Calculated properties

Within CHGNet 0.3.0 (machine-learned potential), BiPd [P6$_{3}$/mmc] is found to have a volume of 23 Å³/atom. Experiment gives it a volume of 22.04 Å³/atom (diffraction). Within Tersoff (force field), Ge$_{2}$Si [P3m1] (+1.5% uniaxial strain parallel to [11-20]) is found to have an energy relative to the unstrained cell of 2.189 meV/atom and a uniaxial stress, positive in tension of 2.157 GPa. BiSbSeTe$_{2}$ [Pm] ([010]–[100] shear strain: +3%) was studied in PET-OMAD-S+D3(BJ) (machine-learned potential), where its energy relative to the unstrained cell equals 1.890 meV/atom and its shear stress equals 0.693 GPa. A sheet of Hf4Se3S5 (-1.2% biaxial strain in its plane) was studied in RPBE, where its ionization energy equals 5.6 eV.